DFT results

* ZnGa2SeSTe2 (space group #1), -2% isotropic strain within the (100) plane: WC computed E_gap 1.2 eV
* TaMoSi3C5 (space group #160): PET-OMat-S (machine-learned potential) (remark: without LO-TO splitting) ω_max(Γ) 775 cm^-1
* SrZnO2 (space group R-3m), +2% biaxial strain in the (10-10) plane, other dimensions held: GGA-PBEsol strain energy 8.266 meV atom⁻¹, average in-plane normal stress (+ tensile, − compressive) 3.441 GPa
* La2Pd4PtAu3Ag2 (space group #6): GGA-PBEsol electronic density of states near the Fermi level (within about 0.4 eV) 0.353 states/eV per atom, isotropic shear modulus μ (Hill approximation) 50.04 GPa, Young's modulus E in the Hill approximation 134.1 GPa, highest Gamma-point phonon wavenumber of the calculated cell 256.1 cm^-1, energy of mixing ΔE_mix (reference states: LaPd2Pt2Ag and LaPd2Au2Ag, both in space group Imm2) -4.739 meV atom⁻¹, ν (Hill average) 0.340
* VPd3 (space group #123): SevenNet-0 (machine-learned potential) volume per atom 15 Å³/atom [expt.: VPd3 (I4/mmm): volume 14.34 Å³/atom (diffraction)]
* TaNb2Mo5 (space group #139): GGA-PBEsol bulk modulus B0 246 GPa
* ordered Mg0.25Zn0.75S0.5Te0.5 (space group #5), +1.6% strain applied along the [100] axis: GGA-PBEsol strain energy 1.029 meV atom⁻¹, uniaxial normal stress (compression negative) 0.860 GPa
* BaAlSiF (space group #129): HSE06 volume per atom 22 Å³/atom